DFT-HSE06 predicts that ordered CuIn0.5Ga0.5S2 (I-4) has a theoretical band gap of 2.76 eV. MN12-L predicts that rhombohedral Ba2BiSbO6 (P = 2 GPa) has a theoretical smallest direct gap of 3.623 eV. DFT-r2SCAN gives AgCu2SbTe4 (I-42m) ((110) in-plane biaxial strain of -1.5%) (remark: without LO-TO splitting) a highest zone-center phonon frequency of 178 cm-1. PET-OMat-S (machine-learned potential) predicts that Sr2Cu3AgTe4 (C222) (remark: doubtful: the cell and its end members may not have kept one structure) has an energy of mixing from SrAg2Te2 and SrCu2Te2 in the I4/mmm structure of 14.74 meV/atom. SOGGA gives LuNi2Si2 (I4/mmm) (uniaxial strain ∥ [100]: +2%) a volume of 14.1 Å³/atom. DFT-r2SCAN gives MgZn2O3 (I-4m2) (P = 5 GPa) a change in volume of -3.212 %. EAM (force field) gives Zr3Ni (P4/mmm) an elastic constant C44 of 65.38 GPa, a Poisson's ratio (Hill average) of 0.338, a longitudinal speed of sound in a polycrystal of 4.746 km/s, a transverse speed of sound in a polycrystal of 2.350 km/s and an elastic Debye temperature of 292.7 K. Measurements on NiTe (P63/mmc) find a volume of 18.15 Å³/atom (diffraction). HSEsol gives NiTe (nickel(II) telluride) (R3m) a volume of 18.2 Å³/atom. MACE-MPA-0 (machine-learned potential) predicts that ZnPt2In (Pmm2) ((010) in-plane biaxial strain of -0.5%) has a lowest optical phonon at the zone centre (negative if imaginary) of 29.07 cm⁻¹. DFT-PBEsol predicts that Ag2CuTaTe4 (P-42m) has a formation energy of -0.19 eV/atom. DFT-PBEsol gives AuSi2P3 (Imm2) a volume of 18.9 Å³/atom. DFT-PBEsol gives velikite (Cu2HgSnS4) ((001) in-plane biaxial strain of -1.5%) (remark: without LO-TO splitting) a highest zone-center phonon frequency of 341 cm-1. HISS gives Ir3Ge (I4/mcm) a theoretical band gap of 0.00 eV. DFT-r2SCAN predicts that TaGe2 (tantalum digermanide) (I4/mmm) has a density of states within about 0.2 eV of the Fermi level of 0.258 states/eV per atom, a mean Fermi velocity of 8.467 10⁵ m/s, a Drude plasma energy (mean over directions) of 5.828 eV, a Drude plasma energy (in the basal plane) of 6.269 eV, a Drude plasma energy (along c) of 4.824 eV and a resistivity times mean free path, ρλ (mean over directions) of 13.82 10⁻¹⁶ Ω m². DFT-PBEsol gives CuInSiS4 (I-4) a theoretical smallest direct gap of 1.530 eV. DFT-HSE06 predicts that Ba2TiCuN (P4/mmm) has a theoretical band gap of 0.00 eV.